Ca3Y in P4/nmm, (100) surface, 9.4 Å thick by WC -> work function 1.56 eV
Pd3S in Cmcm, substitutional Te on the S site (Te_S), 12.5% Te-doped by r2SCAN -> density of states within about 0.4 eV of the Fermi level 0.492 states/eV per atom
ZrAuIn in F-43m, (110) surface, 20.4 Å thick by PBEsol -> surface energy 1.82 J/m2
Zr6TiBi2 in P-62m, Hf substituting for Zr (14-fold site), 8.33% Hf by HSEsol -> density of states within about 0.4 eV of the Fermi level 0.526 states/eV per atom
Ti2V3Mo2 in C2/m by HSE12s -> density of states within about 0.4 eV of the Fermi level 1.000 states/eV per atom
Y3NiIn3Si2 in P31m, neutral interstitial Y (Y_i), periodic cell with 27 atoms by N12 -> density of states within about 0.4 eV of the Fermi level 0.544 states/eV per atom
Ti12SnPb3 in Imm2 by HSE06 (remark: doubtful: it includes the strain energy of another functional's geometry) -> energy of mixing from Ti3Sn and Ti3Pb in the Cmcm structure 0.001 meV/atom
scrutinyite (PbO2) by HISS -> calculated widest gap near the Fermi level 0.805 eV, calculated gap between filled and empty levels 0.805 eV; vs measured: PbO2 (β, P42/mnm): optical gap 1.7 eV
W4Te5S3 in Cm by vdW-DF-C09 (remark: doubtful) -> mean electron effective mass 0.48 m_e
La2OSe2 in Cmc21, (100) surface, 6.2 Å film by r2SCAN -> ionization energy 4.51 eV
PbZnSe2 in P63mc, sheet, 1-layer slab by rev-vdW-DF2 -> cleavage energy 0.81 J/m2
Ag11CuSn3Sb in Pmm2, neutral Sn vacancy (V_Sn) (next to 12 Ag), 32 atoms per supercell, pure elements as reference by HSE06 (remark: doubtful: it includes the strain energy of another functional's geometry) -> formation energy 1.13 eV
Ag8Ga2Sb in C2/m by HSE06 -> calculated band gap 0.00 eV
cubic AlN in F-43m by LDA -> bulk modulus 203 GPa; vs measured: AlN (wurtzite, P63mc): bulk modulus 208 GPa (powder, high-pressure XRD)
NiAl2 in C2/m, (100) surface, 19.2 Å thick by PBEsol (remark: doubtful) -> density of states within about 0.2 eV of the Fermi level 0.488 states/eV per atom
Ru2CoAl2 in I4/mmm, (001) surface, 7.0 Å thick by PBEsol -> density of states within about 0.2 eV of the Fermi level 0.886 states/eV per atom, spin polarisation near the Fermi level -30.26 %, largest spin moment on one atom 1.840 μB, orbital moment of the most magnetic element 0.107 μB